Crystal, Space group, Method, Volume per atom [Å^3/atom], experiment
V2O5, No. 80, r²SCAN, 23, V2O5 (Pmmn): volume = 12.91 Å³/atom (diffraction)
RaTiO3, Pm-3m, r2SCANh, 13, -
Li5AlO4, No. 17, r²SCAN, 9, Li5AlO4 (Pmmn): volume = 9.36 Å³/atom (diffraction)
ScFeAs, No. 62, r²SCAN, 16, -